Calculated properties

In the lab, LuVO4 (I41/amd) shows an optical gap of 3.76 eV (at an unstated temperature, by optical absorption, on a single crystal).
Task: estimate the DFT-HSE06 result for a (110)-oriented surface of zircon-type LuVO4 (7.5 Å thick film).
Answer: calculated minimum vertical band gap 4.181 eV

Experimentally, bulk BaS (NaCl type, Fm-3m) has a smallest direct gap of 3.94 eV (single crystal, 2 K, direct gap at X point).
Task: estimate the DFT-HSE06 result for a (110)-oriented surface of rock-salt BaS (9.1 Å thick film).
Answer: calculated minimum vertical band gap 3.089 eV

As measured, In0.5Al0.5N (alloy, wurtzite, P63mc) has an optical gap of 2.56 eV (film, sputtered on sapphire, degenerate n-type 10^20-10^21 cm-3, Burstein-Moss shifted).
Q: What does PBE+D3 give for ordered In0.5Al0.5N (space group P3m1)?
A: The calculated minimum vertical band gap is 1.033 eV.

Q: What does DFT-PBEsol give for a (110)-oriented surface of chalcopyrite CuTlSe2 (4.1 Å thick film)?
A: The calculated minimum vertical band gap is 0.264 eV.

When bulk SnS2 (P-3m1) is measured, the smallest direct gap is 2.88 eV (optical measurement).
Task: estimate the PBE+D3(BJ) result for a sheet of 2H-SnS2 (space group P-3m1) (3 layers).
Answer: calculated minimum vertical band gap 1.724 eV

Task: estimate the HSEsol result for a slab model of the (11-20) surface of LuScSbBi (~9 Å thick, outermost Bi replaced by P).
Answer: calculated minimum vertical band gap 1.035 eV

When bulk Ta2O5 (Amm2) is measured, the band gap is 4.0 eV (powder, diffuse reflectance).
Task: estimate the revPBE result for a (010)-oriented surface of Ta2O5 (space group Pmmn) (13.1 Å thick film).
Answer: calculated minimum vertical band gap 1.859 eV

Experimentally, bulk Si (phase not stated) has a smallest direct gap of 3.4 eV (4 K).
Q: What does DFT-HSE06 give for a (11-20)-oriented surface of R8 Si (space group R-3) (11.7 Å film with H-terminated surfaces)?
A: The calculated minimum vertical band gap is 1.155 eV.